Compound & Symmetry & Case & observed & Functional & Remark & Result \\
\hline
ordered LiTa$_{0.5}$Nb$_{0.5}$O$_{3}$ & R3 & - & - & hybrid DFT (HSE06) & - & computed E$_{g}$ 5.04 eV \\
zinc-blende BP & F-43m & - & volume 11.68 Å³/atom (diffraction) & WC & - & volume per atom 11.6 Å^3/atom \\
ZnHgSTe & P3m1 & neutral Te vacancy, 36-atom cell, from the pure elements & - & PET-OMAD-S (machine-learned potential) & - & defect formation energy 1.93 eV \\
Nb$_{2}$O$_{3}$PdS$_{3}$ & Cm & neutral vacancy on the O sublattice (site 2 of 3), vs. pure elements, 27 atoms/cell & - & TPSS & doubtful: it includes the strain energy of another functional's geometry & defect formation energy 2.89 eV \\
CuNi & - & film with its surfaces parallel to the (11-20) planes, ~7 Å slab cut parallel to {110} of the cubic parent structure, with Ru occupying the outermost Cu sites & - & DFT (PBEsol) & - & electronic DOS in a window of about ±0.2 eV centered on the Fermi energy 1.273 states/eV per atom; spin polarization near the Fermi level -50.40 %; maximum spin magnetic moment on a single atom 1.645 Bohr magnetons \\
zincblende CHf (110) & - & thickness t = 10.7 Å & - & DFT (PBE) & - & ionization energy 3.19 eV \\
GeHfO$_{4}$ (100) & Cmmm & thickness t = 13.2 Å & - & PW91 & - & computed smallest direct gap 0.922 eV \\
ordered InTe$_{0.5}$S$_{0.5}$ & Pmn2$_{1}$ & - & - & DFT (PBEsol) & - & cell length a 4.190 Å; b-axis lattice constant 11.12 Å; lattice parameter c 4.651 Å; crystallographic density D$_{x}$ 5.965 g cm⁻³; ⟨d$_{NN}$⟩ 2.673 Å; min. internuclear distance 2.512 Å \\
C$_{3}$GeTa$_{4}$ & P-43m & - & - & optB88-vdW & - & electronic DOS in a window of about ±0.4 eV centered on the Fermi energy 0.427 states/eV per atom \\
WMoGe2Si2 & Amm2 & (010) surface, 7.0 Å film & - & DFT (PBE) & - & surface energy σ 1.89 J m-2 \\
Sn3PtTe8 & P-3m1 & (10-10) surface, 7.4 Å film & - & DFT (PBE) & - & electronic DOS in a window of about ±0.2 eV centered on the Fermi energy 0.377 states/eV per atom \\
Tl3AsSe3 & R3m & (11-20) surface, 9.8 Å film & - & WC & doubtful: it includes the strain energy of another functional's geometry & surface energy σ 0.29 J m-2 \\
BiNbS$_{2}$Se$_{2}$ & Pm & ultrathin sheet, 1-layer slab & - & PBE+D3(BJ) & - & computed smallest direct gap 0.344 eV \\
face-centered cubic Mg & - & - & - & WC & - & electronic DOS in a window of about ±0.2 eV centered on the Fermi energy 0.468 states/eV per atom; mean magnitude of the group velocity on the Fermi surface 10.94 10⁵ m/s \\
Te (100) & Cmmm & thickness t = 9.0 Å & - & PET-OMAD-S (machine-learned potential) & - & surface energy σ 0.37 J m-2 \\
Cu$_{2}$Ru$_{2}$YZr & P3m1 & - & - & PET-OMat-S (machine-learned potential) & - & volume per atom 16.7 Å^3/atom \\